First-principles data

InH2F [P4/mmm]
functional: WC
remark: doubtful: it includes the strain energy of another functional's geometry
formation energy: -0.61 eV/atom

ordered Cs<sub>0.5</sub>K<sub>0.5</sub>F [P4/mmm]
functional: HSEsol
calculated smallest direct gap: 7.026 eV

W2S3Te [P-3m1], P3m1 order with 5% unlike pairs
functional: PET-MAD-S 1.6+D3(BJ) (machine-learned potential)
formation energy: -0.72 eV/atom

LaLuAl<sub>2</sub>O<sub>6</sub> [P4/mmm], at 4.5 GPa
functional: PBEsol
volume: 10.0 Å³/atom

wurtzite MgTe, -1.5% biaxial strain in the (10-10) plane
functional: PBE
hole mass (harmonic mean over directions): 0.456 m_e
energy relative to the unstrained cell: 2.521 meV/atom
mean in-plane stress, positive in tension: -0.772 GPa

AlBiO<sub>4</sub> [I-4]
functional: PET-OMAD-S (machine-learned potential)
volume: 19.4 Å³/atom

SiMoN<sub>2</sub> [P3m1]
functional: PBE
volume: 10.6 Å³/atom

LaAgO<sub>2</sub> [R-3m], at 5 GPa
functional: PBEsol
remark: without LO-TO splitting
highest zone-center phonon: 614 cm-1

ordered Si<sub>0.25</sub>Ge<sub>0.75</sub>C [P-43m], +1% uniaxial strain along [001]
functional: PBEsol
remark: without LO-TO splitting
highest zone-center phonon: 774 cm-1

ordered W<sub>0.5</sub>Mo<sub>0.5</sub>O<sub>2</sub> [P-3m1]
functional: PBE0
calculated smallest direct gap: 2.646 eV

fcc Cu
functional: MS2
elastic constant C44: 117.7 GPa
Poisson's ratio (Hill average): 0.337
longitudinal speed of sound in a polycrystal: 5.524 km/s
transverse speed of sound in a polycrystal: 2.736 km/s
elastic Debye temperature: 409.6 K
experiment: C44 = 75 GPa (from elastic measurements), Poisson's ratio = 0.355 (polycrystal, 99.9% purity), longitudinal speed of sound = 4.76 km/s (293 K, ultrasonic), transverse speed of sound = 2.325 km/s (polycrystal, 295 K), Debye temperature = 315 K (3-layer polytype, calorimetric, Debye curve matched to heat capacity at half of 3R)

Sm<sub>4</sub>CoPd<sub>4</sub>As<sub>5</sub> [Cmcm]
functional: PBE
formation energy: -1.00 eV/atom

TiO<sub>2</sub> [P3<sub>2</sub>21]
functional: PET-OMAD-S+D3(BJ) (machine-learned potential)
lowest optical phonon at the zone centre (negative if imaginary): 30.47 cm⁻¹

CaFeOS [Cmc2<sub>1</sub>]
functional: vdW-DF-cx
remark: doubtful: it includes the strain energy of another functional's geometry
formation energy: -1.80 eV/atom

Mn<sub>2</sub>FeCo [Pmm2], +2% uniaxial strain along [001]
functional: PBEsol
remark: doubtful
density of states within about 0.2 eV of the Fermi level: 1.115 states/eV per atom
mean Fermi velocity: 2.811 10⁵ m/s
energy relative to the unstrained cell: 5.599 meV/atom
uniaxial stress, positive in tension: 8.742 GPa

ZnGeAl [P4mm]
functional: r²SCAN
density of states within about 0.2 eV of the Fermi level: 0.373 states/eV per atom
mean Fermi velocity: 11.29 10⁵ m/s

PbLaV2O5 [P4/mmm]
functional: PBEsol
density: 7.821 g/cm³
mean distance to the nearest neighbour: 2.096 Å
lattice constant a: 3.854 Å
lattice constant c: 7.546 Å
mean distance from the La site to its 8 nearest neighbours: 2.544 Å

CSi<sub>3</sub>O<sub>8</sub> [C2/m]
functional: WC
calculated band gap: 3.17 eV

In<sub>2</sub>MgPb [P6<sub>3</sub>/mmc]
functional: PW91
remark: doubtful: it includes the strain energy of another functional's geometry
formation energy: 0.06 eV/atom

ordered MgS<sub>0.25</sub>Se<sub>0.25</sub>Te<sub>0.5</sub> [P-42m], +1% biaxial strain in the (001) plane
functional: PBEsol
calculated smallest direct gap: 1.795 eV

InGa5Sc2N8 [P-42m], +2% uniaxial strain along [001]
functional: PBEsol
energy relative to the unstrained cell: 1.921 meV/atom
uniaxial stress, positive in tension: 2.572 GPa

ordered Zr<sub>0.25</sub>Ti<sub>0.75</sub>O<sub>2</sub> [P-4m2], -1.2% biaxial strain in the (001) plane
functional: PBE
strain normal to the (001) plane: 1.698 %

AlN [P-6m2]
functional: revPBE+D3(BJ)
calculated smallest direct gap: 1.696 eV
experiment: AlN (F-43m): smallest direct gap = 5.93 eV (film, spectroscopic ellipsometry)

ordered In<sub>0.5</sub>Al<sub>1.5</sub>O<sub>3</sub> [R3]
functional: r²SCAN
volume: 9.4 Å³/atom

BAl3Sb4 [Pmm2], at 4.5 GPa
functional: PBEsol
longest distance from Sb to its first shell of neighbours: 2.734 Å
change in volume: -13.38 %

GeZr<sub>2</sub>O<sub>6</sub> [C222]
functional: rigid-ion Morse (force field)
bulk modulus: 86 GPa

SrZnPF [P4/nmm]
functional: PBEsol
remark: without LO-TO splitting
highest zone-center phonon: 334 cm-1

Ti<sub>6</sub>C<sub>5</sub>N [C2/m]
functional: LDA
calculated band gap: 0.00 eV

HfWN<sub>2</sub> [P-6m2], +4.5% biaxial strain in the (0001) plane, other dimensions held
functional: r²SCAN
mean distance to the nearest neighbour: 2.245 Å
shortest distance from N to its first shell of neighbours: 2.200 Å
longest distance from N to its first shell of neighbours: 2.597 Å

ZnO [P6<sub>3</sub>/mmc]
functional: LDA
formation energy: -1.41 eV/atom
experiment: ZnO (wurtzite, P63mc): formation enthalpy = -350.5 kJ/mol (298.15 K)

Ag<sub>2</sub>AuSn [P3m1], at 8 GPa
functional: r²SCAN
density of states within about 0.4 eV of the Fermi level: 0.288 states/eV per atom

beta-Ge<sub>3</sub>N<sub>4</sub>
functional: PBE
lattice constant a: 8.127 Å
lattice constant c: 3.113 Å
density: 5.109 g/cm³
mean distance to the nearest neighbour: 1.853 Å
experiment: a = 8.032 Å (powder diffraction); Ge3N4 (phase not stated): density = 5.25 g/cm³ (300 K)